{"compound": "SnBaGe2", "space_group": "Cmcm", "method": "r2SCAN", "cell volume per atom [Å³/atom]": 28.1}
{"compound": "PtVSi", "space_group": "F-43m", "method": "PBE", "cell volume per atom [Å³/atom]": 16.4}
{"compound": "magnesium sulfide (MgS)", "space_group": "F-43m", "method": "PBE+D3", "cell volume per atom [Å³/atom]": 23.0, "experimental value": "MgS (Fm-3m): volume 17.61 Å³/atom (diffraction)"}
{"compound": "zinc-blende Si0.5Ge0.5", "space_group": "F-43m", "method": "GFN1-xTB (tight binding)", "cell volume per atom [Å³/atom]": 23.1}